- RbTaO3 in R3m: DD-RSH-CAM with spin-orbit coupling computed band gap 4.8 eV
- CaDyTiNbO4N2 in Pc: HSE (remark: 4f levels left out) computed band gap 2.8 eV
- monoclinic ordered Sc0.125Ga0.875N in Cm: HSE computed band gap 3.4 eV
- orthorhombic Li1 Mg1 O4 V1 in Imma: r2SCAN+U computed band gap 3.7 eV [observed: Li1 Mg1 O4 V1 (Cmcm): band gap = 3.43 eV (powder, UV-Vis diffuse reflectance)]
- monoclinic F6 Na1 Nb3 O5 in C2/c: r2SCANh computed band gap 4.6 eV
- monoclinic Ag1 Cs1 Si1 Te3 in C2/m: r2SCAN+rVV10 computed band gap 0.8 eV
- rhombohedral Ho1 Na1 Te2 in R-3m: HSE (remark: 4f levels left out) computed band gap 1.8 eV
- orthorhombic Bi4 Ni2 O9 in Pna21: r2SCAN+U computed band gap 1.7 eV
- TlErSe2 in R-3m: HSE (remark: 4f levels left out) computed band gap 1.6 eV
- Li3Sm3Te2O12 in Ia-3d: r2SCANh (remark: 4f levels left out) computed band gap 5.2 eV
- MoAlP in P4/nmm: HSE computed band gap 0.0 eV
- monoclinic Ag1 P3 Si2 in Cc: r2SCAN+rVV10 computed band gap 0.4 eV